* Ba5PbSr2Ta4O18 [P-6, hexagonal]: r²SCAN hole mass (harmonic mean over directions) 5.680 m_e, highest zone-centre vibration of the computed cell 817.7 cm⁻¹
* Ti3HfAl2C2 [P3m1, trigonal]: vdW-DF-cx density of states within about 0.2 eV of the Fermi level 0.339 states/eV per atom
* Cu2AuIn [P4/mmm, tetragonal]: GGA-PBEsol resistivity times mean free path, ρλ (mean over directions) 8.381 10⁻¹⁶ Ω m², resistivity times mean free path, ρλ (in the basal plane) 8.321 10⁻¹⁶ Ω m², resistivity times mean free path, ρλ (along c) 8.505 10⁻¹⁶ Ω m², Poisson's ratio (Hill average) 0.381, longitudinal speed of sound in a polycrystal 3.917 km/s, transverse speed of sound in a polycrystal 1.719 km/s
* Fe8Ga2AlZn [P-1]: BEEF-vdW (remark: doubtful: it includes the strain energy of another functional's geometry) energy of mixing from Fe4GaAl and Fe4GaZn in the C2/m structure -2.234 meV/atom
* Pb2AlTaO6 [Fm-3m, cubic]: DD-RSH-CAM calculated band gap 4.2 eV
* WMoSe2S2 [P1, triclinic]: r2SCAN+rVV10 formation energy -0.9 eV per atom
* CH3Cl [Cmc2_1, orthorhombic], at 1.5 GPa: revM11 calculated smallest direct gap 13.07 eV
* La2SnTe [R-3m, rhombohedral]: GGA-PBEsol lowest optical phonon at the zone centre (negative if imaginary) 96.79 cm⁻¹
* ScInN2 [Pmma, orthorhombic]: GGA-PBEsol formation energy -0.9 eV per atom
* CdInAlTe4 [I-4]: PET-MAD-S 1.6 (machine-learned potential) elastic constant C44 23.34 GPa, Poisson's ratio (Hill average) 0.263, longitudinal speed of sound in a polycrystal 2.980 km/s, transverse speed of sound in a polycrystal 1.690 km/s, elastic Debye temperature 171.2 K
* MgScIrRh [F-43m, cubic]: r²SCAN density of states within about 0.2 eV of the Fermi level 0.394 states/eV per atom, mean Fermi velocity 8.113 10⁵ m/s, shear modulus (Hill average) 73.55 GPa, Young's modulus (Hill average) 190.5 GPa, elastic constant C11 242.1 GPa, elastic constant C12 111.1 GPa
* rhombohedral barium bismuthate, -1.6% uniaxial strain along [0001]: r²SCAN (remark: without LO-TO splitting) highest zone-center phonon frequency 525 cm⁻¹ [expt.: unstrained BaBiO3 (breathing-distorted perovskite, C2/m): highest zone-centre phonon = 565 cm⁻¹ (Raman scattering)]
* CrSi2 (chromium disilicide) [Fddd, orthorhombic], +1% biaxial strain in the (001) plane: PBEsol+DMFT largest lasting moment of a d shell in the paramagnet 0.010 μB, largest instantaneous moment of a d shell 1.823 μB
* Cu2HgBr2I2 [P1, triclinic]: WC volume 29 Å³ per atom
* TiCoAgCu [P4mm, tetragonal], at 6 GPa: HSEsol density of states within about 0.2 eV of the Fermi level 0.700 states/eV per atom, mean Fermi velocity 2.747 10⁵ m/s
* MgZrCu [P4/nmm, tetragonal]: GGA-PBEsol (remark: without LO-TO splitting) highest zone-center phonon frequency 259 cm⁻¹